Computed values

Compound  Space group  System  Method  Remark  Computed band gap [eV]  experiment
In3P2Sb  I-4m2  under 2 GPa  hybrid DFT (HSE06)  -  0.8  -
Ba2TiNbO6  Fm-3m  under 2 GPa  DFT (r2SCAN)  -  0.0  -
SbTaO4  Pnc2  -  DFT (r2SCAN)  doubtful: two programs disagree under PBEsol  3.2  SbTaO4 (Pna21): band gap = 3.7 eV (powder, diffuse reflectance)
wurtzite BeTe  P63mc  -  hybrid DFT (HSE06)  -  2.9  BeTe (F-43m): band gap = 2.8 eV
PN2F5  P1  -  rVV10  -  7.4  -
AlHfTaO6  P42nm  -  BLYP  -  2.9  -
layered hexagonal MgMoN2  -  under biaxial strain of +4.5% in the (10-10) plane, other dimensions fixed  DD-r²SCANH  -  1.2  -
Rh3CoGa2  P-3m1  -  MN15-L  -  0.0  -